{"compound": "iron(III) niobate (FeNbO4)", "space_group": "F222, #22", "system": "substitutional nickel on the iron site, 1 out of 6", "method": "PBE+U", "total magnetic moment per cell [μ_B]": 2, "largest atomic spin magnetic moment [μ_B]": 4.130}
{"compound": "Mg3HgS3Se", "space_group": "P3m1, #156", "system": "(11-20) surface plane, 6.2-Å-thick slab", "method": "DFT-PBE", "ionization potential [eV]": 5.9}
{"compound": "tin dioxide (SnO2)", "space_group": "P63mc, #186", "system": "nanosheet, layer count 3", "method": "HSE06@PBE", "remark": "doubtful", "ionization potential [eV]": 9.6, "experiment": "SnO2 (rutile, P42/mnm): ionisation energy = 8.5 eV"}
{"compound": "Cs2HF", "space_group": "R-3m", "method": "HSE06@PBE", "calculated band gap [eV]": 4.3}